Calculated properties

1. Cd<sub>2</sub>B<sub>3</sub>O<sub>6</sub> in I-43m, cubic: r²SCAN density 5.36 g/cm³, energy above the lowest-energy combination of other phases -6 meV atom⁻¹, crystal binding energy relative to isolated atoms 5.59 eV per atom
2. CsCuTeS3 in P213: the study of doping limits (r²SCAN+rVV10, against HSE06's band edges) n-type doping limit below the CBM 1.02 eV, p-type pinning energy relative to the VBM 0.67 eV, larger of the n-type and p-type doping limits 1.02 eV
3. Pa<sub>3</sub>O<sub>4</sub>N<sub>2</sub>Cl(0001) slab in R-3m, rhombohedral: GGA-PBE surface energy 0.30 J m-2
4. PaHfTc<sub>2</sub> in Fm-3m, cubic: r²SCAN+rVV10 average volume per atom 18.5 A^3/atom
5. SrMo<sub>2</sub>N<sub>3</sub> in R3m, rhombohedral: r²SCAN+rVV10 average volume per atom 11.5 A^3/atom
6. rock-salt thorium monocarbide in Fm-3m, cubic: r²SCAN+rVV10 density 10.60 g/cm³, energy above the lowest-energy combination of other phases -5 meV atom⁻¹, crystal binding energy relative to isolated atoms 7.46 eV per atom, electronic DOS g(E<sub>F</sub>) 0.41 per eV per atom [measured: density = 10.64 g/cm³ (X-ray density), cohesive energy = 1435 kJ/mol (heats of formation)]
7. MoSe2, doped with 10^17.5 cm⁻³ P, grown at 1025 °C with anion share 0.7: our DFT code (r²SCAN) log10 of the p-type carrier density in 1/cm³ 16.73, acceptor ionization energy 0.181 eV, log10 dopant solubility [cm^-3] 19.69, μ − μ<sub>sat</sub> -0.626 eV
8. ordered NbSe<sub>0.5</sub>S<sub>1.5</sub> in Pm, monoclinic: optB86b-vdW density 4.98 g/cm³, electronic DOS g(E<sub>F</sub>) 0.81 per eV per atom
9. B-doped diamond (C) with N_B = 10^19 cm⁻³ and T<sub>growth</sub> = 1700 °C: VASP (PBEsol) log10 of the p-type carrier density in 1/cm³ 17.73, log10 dopant solubility [cm^-3] 20.32, μ − μ<sub>sat</sub> -1.09 eV
10. PdCu<sub>4</sub> in P2<sub>1</sub>3, cubic: GGA-PBE total magnetic moment per atom 0.00 μB/atom
11. CdSb<sub>2</sub>O<sub>4</sub> in C2/m, monoclinic: r²SCAN+D4 m<sub>h</sub>* along the lightest direction 0.61 m0, highest hole effective mass in any crystal direction 21.83 m0, m*<sub>DOS</sub>,h 1.86 m0, energy separation between the highest and second-highest valence bands at the VBM k-point 0.16 eV, smallest energy separation to the next band among states near the valence band maximum 0.11 eV, splitting between the spin-up and spin-down valence band maxima 0.00 eV
12. Ag<sub>2</sub>CdCl<sub>4</sub> in Imma, orthorhombic: r²SCAN+rVV10 density 4.58 g/cm³, energy above the lowest-energy combination of other phases 25 meV atom⁻¹, crystal binding energy relative to isolated atoms 2.82 eV per atom
13. Ba<sub>2</sub>Sr<sub>2</sub>Cu<sub>13</sub> in P6/mmm, hexagonal: GGA-PBE average volume per atom 23.4 A^3/atom
14. molybdenum diarsenide (MoAs<sub>2</sub>) in C2/m, monoclinic: r²SCAN total magnetic moment per atom 0.00 μB/atom
15. Li<sub>2</sub>TiTeO<sub>6</sub>(0001) slab in R-3, rhombohedral, alternative termination: r²SCAN surface energy 0.28 J m-2
16. Os<sub>3</sub>Pt/Os(0001) system under conditions of 400 °C and 100 Pa: RPBE (remark: counted from water less hydrogen) energy of O* -0.20 eV
17. Ge grown at 700 °C and doped with Ga to 10^20.3 cm⁻³: HSE (25% exact exchange in Si, 33% in Ge) defect energies with mass action (remark: an upper limit) log10 of the number of compensating elementary charges per cm³ 12
18. sodium yttrium oxide (NaYO<sub>2</sub>) in C2/m, monoclinic: r²SCAN static relative permittivity ε<sub>r</sub> screening a point charge 15.9
19. TlInCl<sub>2</sub> in Fm-3m, cubic, neutral vacancy on the chlorine sublattice (V<sub>Cl</sub>), chlorine chemical potential at its upper limit: r²SCAN+rVV10 ΔE<sub>f</sub> 3.09 eV
20. GaSe containing 10^17.55 Ag atoms/cm³, grown at 800 °C and anion richness 1 (0 = anion-poor, 1 = anion-rich): VASP (PBEsol) log10 of the p-type carrier density in 1/cm³ 5.365, log10 of the number of compensating elementary charges per cm³ 17.53, μ − μ<sub>sat</sub> -0.0877 eV
21. Pd<sub>3</sub>Au/Rh/Ru(0001) surface: our DFT code (PBE) d-band center -2.10 eV, lowest energy of exchange with the subsurface layer 0.86 eV, η(ORR) 0.660 V
22. Ba<sub>3</sub>(BO<sub>3</sub>)P in P6<sub>3</sub>/mmc, hexagonal: r²SCAN+rVV10 average volume per atom 22.0 A^3/atom [measured: volume = 22.13 Å³/atom (diffraction)]
23. Na<sub>2</sub>MgCl<sub>4</sub> in Pbam, orthorhombic: r²SCAN+rVV10 calculated lowest direct bandgap 5.78 eV
24. Ba–P complex in 10-nm-thick Ga<sub>23</sub>In<sub>13</sub>N<sub>36</sub>: VASP (PBE+U) trap energy E<sub>T</sub> − E<sub>V</sub> 1.236 eV
25. KNbB<sub>2</sub>O<sub>6</sub> in Cc, monoclinic: r²SCAN density 3.12 g/cm³, energy above the lowest-energy combination of other phases 10 meV atom⁻¹, crystal binding energy relative to isolated atoms 6.36 eV per atom
26. cadmium pyroborate (Cd<sub>2</sub>B<sub>2</sub>O<sub>5</sub>) in P-1, triclinic: r²SCAN average volume per atom 11.7 A^3/atom [measured: volume = 11.68 Å³/atom (293 K, diffraction)]
27. PdAg<sub>5</sub>Cd(0 0 1) slab in Imm2, orthorhombic: r²SCAN (remark: on the Cd side of (001), nearest to Pd) DFT-r2SCAN reaction barrier for H<sub>2</sub> dissociation starting from the free molecule and clean surface 0.98 eV, r2SCAN transition-state energy for H<sub>2</sub> dissociation 0.98 eV, H<sub>2</sub> dissociated-state energy with the fragments next to each other (r2SCAN meta-GGA) 0.82 eV
28. Bi<sub>2</sub>Si<sub>6</sub>O<sub>15</sub> in P6<sub>3</sub>/m, hexagonal: r²SCAN formation energy per atom -2.65 eV per atom
29. ReIrPt<sub>2</sub> in P6<sub>3</sub>/mmc, hexagonal: r²SCAN average volume per atom 14.8 A^3/atom
30. ordered Cd<sub>0.6</sub>Zn<sub>0.4</sub>Cl<sub>2</sub> in R-3m, rhombohedral: HSE calculated bandgap 3.69 eV
31. CaDyNi<sub>4</sub> in F-43m, cubic: r²SCAN density 8.16 g/cm³, energy above the lowest-energy combination of other phases 28 meV atom⁻¹, electronic DOS g(E<sub>F</sub>) 1.04 per eV per atom
32. BaRuGe<sub>3</sub>(1 0 0) slab in I4mm, tetragonal: r²SCAN work function 3.43 eV